Computed values

HSE06 hybrid DFT gives PbTiAs2O8 (C2/m) (+1.5% biaxial strain in the (010) plane) a volume of 15 Å³/atom.
DFT (PBEsol) predicts that ScIrCoGe (F-43m) (at 10 GPa) has a volume of 13 Å³/atom.
DFT (PBEsol) predicts that CeFO (P63/mmc) has a volume of 13 Å³/atom.
DFT (PBEsol) predicts that CsCl-type YAs (Pm-3m) has a volume of 22 Å³/atom. When YAs (Fm-3m) is measured, the volume is 24.21 Å³/atom (diffraction).
MACE-MPA-0 (machine-learned potential) gives Ge4Nb4Ta2TiZr (Pmm2) a volume of 18 Å³/atom.
DFT (PBEsol) gives Co3Ni2AgIn2 (R3m) a volume of 13 Å³/atom.
PET-OMat-S (machine-learned potential) gives GeNi4Si3Zr4 (Pm) a volume of 15 Å³/atom.
PET-MAD-S 1.6+D3(BJ) (machine-learned potential) gives Hg2Mg5S4Se3 (R3m) (+4.5% biaxial strain in the (11-20) plane) a volume of 26 Å³/atom.
PET-OMat-S (machine-learned potential) gives AuNi2Zn (P4/mmm) (at 5 GPa) a volume of 13 Å³/atom.
DFT (PBEsol) gives CdPbSeTe (P4/nmm) (at 4 GPa) a volume of 27 Å³/atom.
PET-OMat-S (machine-learned potential) predicts that Ag2CoSiTe4 (I-42m) (+0.8% biaxial strain in the (001) plane) has a volume of 30 Å³/atom.
Tersoff (force field) gives 4H-Ge (P63/mmc) (+2% uniaxial strain along [0001]) a volume of 23 Å³/atom. When unstrained Ge (Fd-3m) is measured, the volume is 22.63 Å³/atom (diffraction).
MS-PBEl predicts that GeLaLuN2O2 (P3m1) has a volume of 17 Å³/atom.
HSE06 hybrid DFT predicts that Cu3IrZn8 (Pm-3m) has a volume of 17 Å³/atom.
HSE06 hybrid DFT gives InPS2Se2 (P1) a volume of 27 Å³/atom.
PET-OMat-S (machine-learned potential) predicts that In2AlNAs2 (Imm2) has a volume of 22 Å³/atom.
r²SCAN+rVV10 predicts that Sc6SeTe8 (P3m1) (-1% biaxial strain in the (0001) plane) has a volume of 29 Å³/atom.
r2SCAN meta-GGA predicts that Al2Cu4Y (I4/mmm) (-1.2% biaxial strain in the (001) plane) has a volume of 14 Å³/atom.
PET-OMat-S (machine-learned potential) predicts that Cu2NiTaTi (P4/nmm) (-2.4% biaxial strain in the (110) plane) has a volume of 14 Å³/atom.
r2SCAN meta-GGA predicts that ZrCrSb (Pnma) has a volume of 20 Å³/atom.
r²SCAN+D4 gives BH2N (P43212) (at 0.5 GPa) a volume of 9 Å³/atom. Experiment gives BH2N (P43212) at ambient pressure a volume of 10.14 Å³/atom (diffraction).
r²SCAN+D3(BJ) gives HfNbS4 (P2/m) a volume of 21 Å³/atom.
DFT-LDA predicts that Ge2N2O (Imm2) has a volume of 13 Å³/atom. As measured, Ge2N2O (Cmc21) has a volume of 13.68 Å³/atom (diffraction).
HSE06 hybrid DFT predicts that Ba2MgF6 (I4/mmm) has a volume of 15 Å³/atom.
HSE06 hybrid DFT predicts that hexagonal NiO3Sr (+1.5% uniaxial strain along [1-100]) has a volume of 12 Å³/atom.
DFT (PBEsol) gives BaGe2Rh3 (P6/mmm) a volume of 18 Å³/atom.
HSE06+D3 gives Ca2Cl6Pb (P-31m) (+1.5% biaxial strain in the (0001) plane) a volume of 30 Å³/atom.
r2SCAN meta-GGA gives As4Ga5N (Imm2) a volume of 20 Å³/atom.
vdW-DF2 gives C2CoPu (Amm2) (+1.5% biaxial strain in the (001) plane) a volume of 14 Å³/atom.
DFT-LDA gives LaP2 (Fm-3m) a volume of 25 Å³/atom. Experimentally, LaP2 (Cc) has a volume of 22.77 Å³/atom (diffraction).
PET-OMat-S (machine-learned potential) gives Mo4Pt4Ru4TaW3 (Immm) (-4.5% biaxial strain in the (001) plane) a volume of 14 Å³/atom.
PET-OMAD-S (machine-learned potential) gives Br6I3LiRb2 (C2/m) a volume of 38 Å³/atom.